Simulation summary

We ran r2SCAN meta-GGA on B1 hafnium carbide (ε_[110] = +1%, uniaxial) and found that its phonon-limited resistivity at 300 K is 14 μΩ cm. Experimentally, unstrained HfC (Fm-3m) has a resistivity of 37 μΩ cm (298 K). When the scandium vanadium oxide ScV3O6 [No. 146] is calculated with HSE06 hybrid DFT, the largest spin moment on one atom is 1.675 μB and the energy of mixing from V2O3 and Sc2O3 in the R-3c structure is 9.571 meV/atom. We ran GGA-PBEsol on the zirconium gallium silicide ZrGa2Si [No. 123] (remark: doubtful) and found that its lowest optical phonon at the zone centre (negative if imaginary) is -132.5 cm⁻¹. When CaAl2Te4 [P4/nbm] is calculated with optPBE-vdW, the volume is 32 Å³/atom. When intermetallic VMn2Al [No. 225] is calculated with AM05 (remark: doubtful), the net magnetic moment is 0.5 μB/atom. Experiment gives it a saturation moment per atom of 0.455 μB (L2_1). When the cadmium tin zinc oxide Cd3Sn2ZnO6 [No. 5] is calculated with r2SCAN meta-GGA, the formation energy is -1.2 eV/atom. We ran TASK on the manganese palladium platinum oxide MnPd2PtO6 [No. 65] ((001) biaxial strain, ε = +1.5%) and found that its net magnetic moment is 0.5 μB/atom. When intermetallic HfTiWPd [No. 99] is calculated with GGA-PBEsol, the computed band gap is 0.0 eV. When AuPS2 [No. 6] is calculated with PET-MAD-S 1.6+D3(BJ) (machine-learned potential), the lowest optical phonon at the zone centre (negative if imaginary) is 93.91 cm⁻¹. When intermetallic BaCaPd [No. 11] (using the BaCaNi cell parameters) is calculated with GGA-PBEsol, the density of states within about 0.2 eV of the Fermi level is 0.512 states/eV per atom. We ran r2SCAN meta-GGA on Zn2GeSiP4 [No. 82] and found that its static dielectric constant is 12. We ran rSCAN on C54 titanium disilicide (uniaxially strained by +2.4% along [100], zero transverse strain) and found that its density of states within about 0.2 eV of the Fermi level is 0.346 states/eV per atom. We ran optB86b-vdW on the yttrium aluminum nitride Y2AlN3 [No. 71] ((010) biaxial strain, ε = +1.6%) and found that its volume is 13 Å³/atom. We ran MACE-MPA-0 (machine-learned potential) on intermetallic Zr4NiCu [No. 65] and found that its formation energy is -0.2 eV/atom. We ran HSE06 hybrid DFT on Y2HfNiCu2Al3 [Amm2] and found that its volume is 18 Å³/atom. We ran HSE06+D3(BJ) on FeS (iron(II) sulfide) [No. 129] (ε_[100] = +1%, uniaxial) and found that its volume is 15 Å³/atom. Measurements on unstrained FeS (P4/nmm) find a volume of 16.98 Å³/atom (diffraction). When intermetallic BaAu [No. 194] is calculated with SG4, the elastic constant C13 is 22.56 GPa, the elastic constant C33 is 91.25 GPa, the elastic constant C44 is 14.13 GPa, the Poisson's ratio (Hill average) is 0.318, the longitudinal speed of sound in a polycrystal is 2.680 km/s and the transverse speed of sound in a polycrystal is 1.384 km/s. We ran PET-OMat-S (machine-learned potential) on PtCu5 [P-62m] and found that its bulk modulus is 156 GPa. When Ca4TeSe3 [No. 166] is calculated with r2SCAN meta-GGA, the volume is 28 Å³/atom. When the ruthenium nickel silicide RuNi3Si8 [No. 221] ((001) biaxial strain, ε = +0.8%) is calculated with r2SCAN meta-GGA, the volume is 13 Å³/atom. We ran PBEsol+DMFT on the vanadium germanide VGe [No. 198] and found that its largest lasting moment of a d shell in the paramagnet is 0.186 μB, its largest instantaneous moment of a d shell is 1.902 μB and its mass enhancement of the quasiparticles is 1.283. We ran PET-OMat-S (machine-learned potential) on the strontium nickel copper silicide SrNiCuSi [No. 187] and found that its bulk modulus is 70 GPa. When 3C-silicon carbide [No. 216] (+1% equibiaxial strain in (111), other strain components zero) is calculated with EDIP (force field) (remark: without LO-TO splitting), the highest zone-center phonon frequency is 1089 cm-1. As measured, unstrained SiC (3C (zinc blende), F-43m) has a highest zone-centre phonon of 797.5 cm⁻¹ (292 K, FTIR reflectance). We ran vdW-DF2 on intermetallic Ti2W [No. 139] (+3% equibiaxial strain in (001), other strain components zero) and found that its lowest optical phonon at the zone centre (negative if imaginary) is 136.7 cm⁻¹. We ran r2SCAN meta-GGA on the sodium lithium tin oxide Na2Li2SnO4 [No. 12] (ε_[100] = -1.5%, uniaxial) and found that its static dielectric constant is 7. When intermetallic Ni8LiCu3 [No. 164] is calculated with GGA-PBEsol, the bulk modulus is 186 GPa. We ran r2SCAN+rVV10 on the sodium gold cobalt oxide Na2AuCoO4 [No. 8] ((100) biaxial strain, ε = +0.75%) and found that its computed band gap is 1.5 eV. We ran r2SCAN+rVV10 on CaB2HfO6 [R-3c] and found that its formation energy is -3.2 eV/atom. When LaGeTaO6 [No. 163] is calculated with DFT-LDA, the computed band gap is 3.5 eV. When Ga2AlP3 [I-4m2] (+1.5% biaxial strain in the (001) plane, other dimensions held) is calculated with WC, the computed smallest direct gap is 1.577 eV. When Ge3SeTe2 [No. 156] ((0001) biaxial strain, ε = -1.2%) is calculated with HSE06 hybrid DFT, the lattice constant a is 4.049 Å, the lattice constant c is 10.89 Å, the density is 5.926 g/cm³, the mean distance to the nearest neighbour is 2.739 Å, the shortest distance from Se to its first shell of neighbours is 2.655 Å and the longest distance from Se to its first shell of neighbours is 3.157 Å. When the magnesium cadmium zinc selenide MgCd2Zn3Se6 [No. 156] is calculated with r2SCAN meta-GGA (remark: without LO-TO splitting), the highest zone-center phonon frequency is 319 cm-1.